Calculated properties

crystal & space group & case & lab value & method & remark & result \\
\hline
MoInF$_6$ & R$\bar{3}$, rhombohedral & W$_{\mathrm{Mo}}$, site fraction 1/4 & - & MS1 & doubtful & calculated largest energy gap near the Fermi level 0.999 eV \\
kesterite CZTS & - & Sc$_{\mathrm{Cu}}$ (site 1 of 2), site fraction 1/8 & - & r²SCAN & - & calculated largest energy gap near the Fermi level 0.258 eV; calculated HOMO-LUMO energy gap ΔE$_{HL}$ 0.000 eV \\
beta-arsenic telluride & - & - & As2Te3 (amorphous): optical gap 0.83 eV (298 K, from (αħω)^1/2 extrapolation) & sX-LDA & - & calculated largest energy gap near the Fermi level 0.340 eV; calculated HOMO-LUMO energy gap ΔE$_{HL}$ 0.340 eV \\
Mg$_4$SnSiO$_8$ & P3m1, trigonal & Sn$_{\mathrm{i}}^{0}$, 42 atoms per supercell & - & GW (G₀W₀@r2SCAN) & - & calculated largest energy gap near the Fermi level 4.045 eV; calculated HOMO-LUMO energy gap ΔE$_{HL}$ 4.045 eV \\
Hf$_2$SnGeO$_8$ & Pmmm, orthorhombic & - & - & GW (G₀W₀@r2SCAN) & - & calculated largest energy gap near the Fermi level 3.590 eV; calculated HOMO-LUMO energy gap ΔE$_{HL}$ 3.590 eV \\
Sr2CoTaO6 & Fm-3m & - & - & HSEsol & - & calculated largest energy gap near the Fermi level 3.865 eV; calculated HOMO-LUMO energy gap ΔE$_{HL}$ 3.865 eV \\
Be$_2$Zn$_4$SeTe$_5$ & Cm, monoclinic & Se$_{\mathrm{Te}}^{0}$ (site 2 of 5), 36 atoms per supercell & - & GGA-PBEsol & - & calculated largest energy gap near the Fermi level 1.459 eV; calculated HOMO-LUMO energy gap ΔE$_{HL}$ 1.459 eV \\
Tl2CuAsO4 & P21 & - & - & HSE & - & calculated largest energy gap near the Fermi level 3.168 eV; calculated HOMO-LUMO energy gap ΔE$_{HL}$ 3.168 eV \\
Na5MoNO4 & Cmcm & - & - & B3PW91 & - & calculated largest energy gap near the Fermi level 4.404 eV; calculated HOMO-LUMO energy gap ΔE$_{HL}$ 4.404 eV \\
SnAt2 & - & Al substituting for Sn in a sheet, 1 in 12 & - & SOGGA & - & calculated largest energy gap near the Fermi level 1.041 eV; calculated HOMO-LUMO energy gap ΔE$_{HL}$ 0.284 eV \\
Mo4Se5Te3 & Pm & - & - & HSE & - & calculated largest energy gap near the Fermi level 1.199 eV; calculated HOMO-LUMO energy gap ΔE$_{HL}$ 1.199 eV \\
In$_2$Al$_3$P$_2$As$_3$ & Cm, monoclinic & Sn$_{\mathrm{Al}}$ (next to 1 As and 3 P), site fraction 1/15 & - & HSE & - & calculated largest energy gap near the Fermi level 1.643 eV; calculated HOMO-LUMO energy gap ΔE$_{HL}$ 0.000 eV \\
Ga$_4$GeSb$_2$Se & I$\bar{4}$2m, tetragonal & - & - & r2SCAN+D3(BJ)-ATM & - & calculated largest energy gap near the Fermi level 0.386 eV; calculated HOMO-LUMO energy gap ΔE$_{HL}$ 0.386 eV \\
β-ZnP2 & P21/c & Hg substituting for Zn (site 2 of 2), 1 in 16 & undoped ZnP2 (beta, monoclinic, P21/c): band gap 1.6 eV (exciton optical spectroscopy) & r²SCAN & - & calculated largest energy gap near the Fermi level 0.951 eV; calculated HOMO-LUMO energy gap ΔE$_{HL}$ 0.951 eV \\
Al$_2$SnTe & I$\bar{4}$2d, tetragonal & - & - & HSE & - & calculated largest energy gap near the Fermi level 1.648 eV; calculated HOMO-LUMO energy gap ΔE$_{HL}$ 1.648 eV \\
RbYTl$_2$Cl$_6$ & R3, rhombohedral & - & - & DD-RSH-CAM & - & calculated largest energy gap near the Fermi level 6.933 eV; calculated HOMO-LUMO energy gap ΔE$_{HL}$ 6.933 eV \\